First-principles data

When C1 Ge1 Nb1 Si1 [P3m1, trigonal] is calculated with PET-OMAD-S (machine-learned potential), the incompressibility is 122 GPa. When strontium zirconate (SrZrO3) [R3m, rhombohedral] is calculated with GW (G0W0@LDA), the theoretical minimum direct band gap is 5.798 eV. We ran DFT-PBE on Re1 Se2 Te2 W1 [P-6m2, hexagonal] and found that its near-Fermi-level density of states (DOS, window half-width ≈ 0.2 eV) is 0.426 states/eV per atom. When Mn1 Nb1 [Cmmm, orthorhombic] is calculated with DFT-PBEsol (remark: doubtful), the unit cell dimension c is 4.043 Å. We ran r2SCAN+rVV10 on B1 Ga1 N1 P1 [Pmm2, orthorhombic] (in the AlBNP lattice) (remark: doubtful: the gap is so narrow that the bands may be crossed or inverted) and found that its theoretical minimum direct band gap is 0.033 eV. When K1 La1 O6 Ti2 [Amm2, orthorhombic] is calculated with DFT-PBE, the electron effective mass is 0.99 m₀. When Al2 Cu1 [I4/mmm, tetragonal] (+2% uniaxial deformation along [100]) is calculated with DFT-PBEsol, the near-Fermi-level density of states (DOS, window half-width ≈ 0.2 eV) is 0.371 states/eV per atom and the uniaxial stress σ (positive in tension) is 2.789 GPa. We ran MEAM (force field) on Fe2 Mn1 Ni9 [P4/mmm, tetragonal] (+1% (001) biaxial strain) and found that its mean atomic volume is 11.4 Å3/atom. We ran DFT (LDA) on Ba2 Cl2 Cu3 O4 [I4/mmm, tetragonal] (under +1.5% shear between [001] and [100]) and found that its average nearest-neighbor distance is 2.254 Å, its shortest O–neighbor distance in the first coordination shell is 1.868 Å and its d_max from O to its first coordination shell is 1.913 Å. When Hf3Si3As8 [Imm2] is calculated with PET-MAD-S 1.6 (machine-learned potential), the formation energy per atom is -0.26 eV per atom. When unstrained LiCdPO4 (Pna21) is measured, the volume is 11.54 Å³/atom (diffraction). When LiCdPO4 [I-4] (-0.8% biaxial strain in the (110) plane) is calculated with MACE-MPA-0 (machine-learned potential), the mean atomic volume is 13.7 Å3/atom. When CdHgO2 [P4/mmm] (+2.25% uniaxial strain along [100]) is calculated with r2SCAN+SOC, the near-Fermi-level density of states (DOS, window half-width ≈ 0.2 eV) is 0.138 states/eV per atom. When Ti2CrCo3 [P63/mmc] is calculated with DFT-PBE, the a is 4.788 Å and the unit cell dimension c is 7.515 Å. We ran rev-vdW-DF2 on B3 N4 Sb1 [Pmm2, orthorhombic] and found that its theoretical electronic band gap is 0.00 eV. We ran DFT-PBEsol on Pb2AlTaO6 [P4/mmm] (-0.5% biaxial strain in the (001) plane) and found that its harmonic average of the effective mass of holes over crystal directions is 0.502 m₀. We ran DFT (LDA) on Ge2 Se1 Sn1 Te2 [P3m1, trigonal] and found that its theoretical minimum direct band gap is 0.313 eV. When As1 Eu1 Ga1 Ru2 [I4mm, tetragonal] (+0.75% (001) biaxial strain) is calculated with DFT-PBE, the mean atomic volume is 19.0 Å3/atom. We ran DFT-PBE on PbCdTe2 [C2/m] and found that its incompressibility is 46 GPa. We ran r2SCAN+D3(BJ) on Hf1 Se8 Ti2 Zr1 [P3m1, trigonal] (-1% (0001) biaxial strain) and found that its near-Fermi-level density of states (DOS, window half-width ≈ 0.4 eV) is 0.201 states/eV per atom, its strain-induced change in total energy is 2.347 meV per atom and its avg. in-plane stress (+ = tension) is -1.438 GPa. When Al3 Ga2 N1 P4 [Cm, monoclinic] (-1.5% (100) biaxial strain) is calculated with PET-OMAD-S (machine-learned potential), the strain-induced change in total energy is 4.721 meV per atom and the avg. in-plane stress (+ = tension) is -2.801 GPa. Measurements on AlAs (F-43m) find a volume of 22.67 Å³/atom (diffraction). We ran rSCAN on rock-salt aluminum arsenide and found that its mean atomic volume is 18.2 Å3/atom. We ran DFT-PBE on Li2TaNbO6 [R3] (+1% biaxial strain in the (0001) plane) and found that its mean atomic volume is 11.7 Å3/atom. When unstrained SiO2 (high tridymite, P63/mmc) is measured, the density is 2.2 g/cm³ (given as specific gravity). When unstrained SiO2 (high-tridymite, P63/mmc) is measured, a = 5.04, c = 8.24 Å. We ran DFT-PBEsol on β-tridymite SiO2 [P63/mmc] (+2% biaxial strain in the (0001) plane) and found that its a is 5.364 Å, its unit cell dimension c is 8.460 Å, its density is 1.893 g/cm³, its average nearest-neighbor distance is 1.620 Å, its shortest Si–neighbor distance in the first coordination shell is 1.611 Å and its d_max from Si to its first coordination shell is 1.629 Å. We ran DFT-PBE on Ga1 In3 Li4 Se8 [R3m, rhombohedral] and found that its mean atomic volume is 26.3 Å3/atom. When C2 Nb1 Ta3 [P2/m, monoclinic] is calculated with DFT-r2SCAN, the near-Fermi-level density of states (DOS, window half-width ≈ 0.4 eV) is 0.271 states/eV per atom. We ran DFT-PBEsol on Ba3Pb3V4S16 [C2/m] and found that its a is 17.43 Å, its length of lattice vector b is 6.580 Å, its unit cell dimension c is 11.75 Å, its density is 4.488 g/cm³, its average nearest-neighbor distance is 2.321 Å and its β (conventional cell) is 106.0 deg. We ran DFT-PBE on Ge1 Ni1 S7 Sm3 [P63, hexagonal] and found that its a is 10.10 Å and its unit cell dimension c is 5.774 Å. We ran SevenNet-l3i5 (machine-learned potential) on Ge1 Hf3 O8 [P-43m, cubic] (+1% (111) biaxial strain) and found that its mean atomic volume is 10.9 Å3/atom. When Al2 Ga1 N3 (alloy, P63mc) is measured, the band gap is 4.87 eV (film, optical transmittance and reflectance). We ran HSE06@PBE on Al2 Ga1 N3 [P3m1, trigonal] (P3m1 site ordering, fraction of unlike pairs = 33%) and found that its theoretical minimum direct band gap is 4.667 eV. We ran DFT-PBEsol on Fe2 Mn1 Ni5 Pd4 [P4mm, tetragonal] (-1.2% (110) biaxial strain) and found that its near-Fermi-level density of states (DOS, window half-width ≈ 0.4 eV) is 0.847 states/eV per atom, its electron spin polarization in an energy window around EF is -41.02 %, its maximum spin magnetic moment on a single atom is 3.472 μ_B, its strain-induced change in total energy is 4.182 meV per atom and its avg. in-plane stress (+ = tension) is -4.587 GPa. We ran PET-OMat-S (machine-learned potential) on Ag3 In1 [P-3m1, trigonal] (under biaxial strain of +2.4% in the (0001) plane, other dimensions fixed) (remark: without LO-TO splitting) and found that its highest Γ-point phonon frequency is 142 cm-1. When SrHfO3 [Pm-3m] (on the lattice of SrRuO3) is calculated with DFT-PBEsol, the incompressibility is 310 GPa.